First-principles data

[HSE06] cubic BaZrO3 (space group Pm-3m), external pressure of 5 GPa: calculated min. direct gap = 5.037 eV [measured: BaZrO3 (cubic perovskite, Pm-3m) at ambient pressure: smallest direct gap = 4.89 eV (UV-visible transmittance)]
[PBE] BaSrZr2O6 (space group P4/mmm): calculated min. direct gap = 3.290 eV
[HSEsol] PtPdSe4 (space group P2_1/c), [001] axis strained uniaxially by +1%: calculated min. direct gap = 1.214 eV
[HSE06@PBE] zinc-blende AlP (space group F-43m), external pressure of 3 GPa: calculated min. direct gap = 4.468 eV [measured: AlP (zincblende, F-43m) at ambient pressure: smallest direct gap = 3.62 eV (300 K, excitonic gap, photoluminescence)]
[PBEsol] SiGe2N4 (space group P2_1/m): calculated min. direct gap = 2.813 eV
[HSE06@PBE] GeSi3O8 (space group C2), at 16 GPa: calculated min. direct gap = 6.728 eV
[HSE03] ordered AlP0.2As0.8 (space group R3m): calculated min. direct gap = 2.690 eV
[PBE] Ta3NbN4O4 (space group Cm): calculated min. direct gap = 2.300 eV